{"compound": "SnHf₃", "space_group": "P6₃/mmc", "method": "DFT (PBEsol)", "average DOS within approximately ±0.2 eV of the Fermi level [states/eV per atom]": 0.736}
{"compound": "C₁₂H₁₂N₂Te₂", "space_group": "P1̄", "system": "at p = 3 GPa", "method": "HISS+SOC", "calculated lowest direct bandgap [eV]": 2.232}
{"compound": "wurtzite ZnO", "space_group": "P63mc", "system": "+2.4% biaxial strain in the (10-10) plane", "method": "rSCAN", "calculated lowest direct bandgap [eV]": 1.103, "experiment": "unstrained ZnO (P63mc): band gap 3.2 eV (bulk)"}
{"compound": "Mo₂TiSe₆", "space_group": "P3m1", "system": "shear strain of +5.4% between the [11̄00] and [112̄0] directions", "method": "rev-vdW-DF2", "strain-induced change in total energy [meV atom⁻¹]": 9.973, "shearing stress [GPa]": 2.868}
{"compound": "Ta4W5", "space_group": "I4/mmm", "method": "HISS", "calculated band-gap energy [eV]": 0.00}
{"compound": "YSiO", "space_group": "R3̄m", "method": "vdW-DF2", "conduction-band effective mass [mₑ]": 0.71}
{"compound": "AgSr₅", "space_group": "P4/mmm", "system": "+2% biaxial strain in (100), no Poisson relaxation", "method": "r2SCAN+SOC", "calculated band-gap energy [eV]": 0.00}
{"compound": "C₅H₈NO₃PS", "space_group": "P2₁/c", "system": "at p = 3 GPa", "method": "r2SCAN+D3(BJ)", "average volume per atom [Å³/atom]": 8.9, "experiment": "C5H8NO3PS (P21/c) at ambient pressure: volume 10.47 Å³/atom (180 K, diffraction)"}
{"compound": "MgLa2CoC", "space_group": "P4/mmm", "system": "at 6 GPa", "method": "TM", "average DOS within approximately ±0.2 eV of the Fermi level [states/eV per atom]": 0.684}
{"compound": "Ni₂Pt₂Co₃Mn", "space_group": "P4̄m2", "system": "at p = 4 GPa", "method": "r2SCAN meta-GGA", "net spin moment [μ_B/atom]": 1.43}
{"compound": "UAs", "space_group": "P6₃/mmc", "method": "r2SCAN meta-GGA", "remark": "doubtful", "Hill shear modulus [GPa]": 15.98, "modulus of elasticity (Hill average) [GPa]": 43.94, "VRH Poisson's ratio": 0.375}
{"compound": "B11 TiAu", "space_group": "P4/nmm", "system": "+2% biaxial strain in the (001) plane", "method": "HSE12", "average DOS within approximately ±0.2 eV of the Fermi level [states/eV per atom]": 0.370, "average band velocity magnitude at EF [10⁵ m/s]": 6.289}
{"compound": "Ga₂Cu₂SeTe₃", "space_group": "P1", "method": "PET-MAD-S 1.6 (machine-learned potential)", "average volume per atom [Å³/atom]": 26.0}
{"compound": "Au₂Ag₄Pd₃Mn₂", "space_group": "C2/m", "system": "magnetic ordering: ferromagnetic", "method": "DFT (PBEsol)", "net spin moment [μ_B/atom]": 0.78}
{"compound": "Sr₂Cs₂PAs", "space_group": "P4mm", "system": "(001) biaxial strain, ε = -1.5%", "method": "rMS-RPBEl", "average volume per atom [Å³/atom]": 41.9}
{"compound": "Ga₄Se₃S", "space_group": "Pm", "method": "PET-OMat-S+D3(BJ) (machine-learned potential)", "average volume per atom [Å³/atom]": 23.8}
{"compound": "Lu2Cr2C3", "space_group": "C2/m", "system": "+1.6% biaxial strain in the (100) plane", "method": "DFT (PBEsol)", "remark": "doubtful: the average over energy may be far from the value at the Fermi level itself, and can even change the other way", "average DOS within approximately ±0.2 eV of the Fermi level [states/eV per atom]": 0.604}
{"compound": "C₇H₄Cl₂O", "space_group": "P2₁", "system": "(001) biaxial strain, ε = +1.5%", "method": "rVV10", "calculated band-gap energy [eV]": 2.50}
{"compound": "monoclinic Co₂NiSe₄", "method": "DFT (PBEsol)", "ΔEf [eV atom⁻¹]": -0.34}
{"compound": "Sc6BC", "space_group": "P2/m", "system": "+1.6% biaxial strain in the (001) plane", "method": "DFT (PBEsol)", "average DOS within approximately ±0.2 eV of the Fermi level [states/eV per atom]": 1.228, "strain-induced change in total energy [meV atom⁻¹]": 4.547, "mean in-plane stress (negative in compression) [GPa]": 2.434}
{"compound": "Bi₂HgSn₂", "space_group": "I4/mmm", "method": "PET-OMat-S (machine-learned potential)", "ΔEf [eV atom⁻¹]": 0.10}
{"compound": "HgLiRbSe₂", "space_group": "I4̄m2", "method": "HSE06 hybrid DFT", "calculated lowest direct bandgap [eV]": 1.582}
{"compound": "Li2YScTe4", "space_group": "Cmmm", "method": "r2SCAN meta-GGA", "theoretical density [g/cc]": 5.048, "nearest-neighbor distance averaged over all atoms [angstrom]": 2.919}
{"compound": "GaAl₂InAs₂Sb₂", "space_group": "Cm", "method": "DFT (PBEsol)", "average volume per atom [Å³/atom]": 27.1}